Simulation summary

| formula | symmetry | case | method | remark | result | experiment |
|---|---|---|---|---|---|---|
| plumbous fluoride (PbF2) | Immm | Cu-for-Pb substitution, 1-in-8 doping, with +1.6% equibiaxial strain parallel to (110) | DFT-r2SCAN | - | calculated largest gap near EF 2.789 eV; calculated gap between the highest occupied and lowest unoccupied levels 1.483 eV | undoped PbF2 (Fm-3m): band gap = 5.84 eV (298 K, reflectance) |
| iridium (Ir) | - | (001) slab, 17.3 Å thick | DFT (LDA) | doubtful: it includes the strain energy of another functional's geometry | surface formation energy 3.93 J m⁻² | - |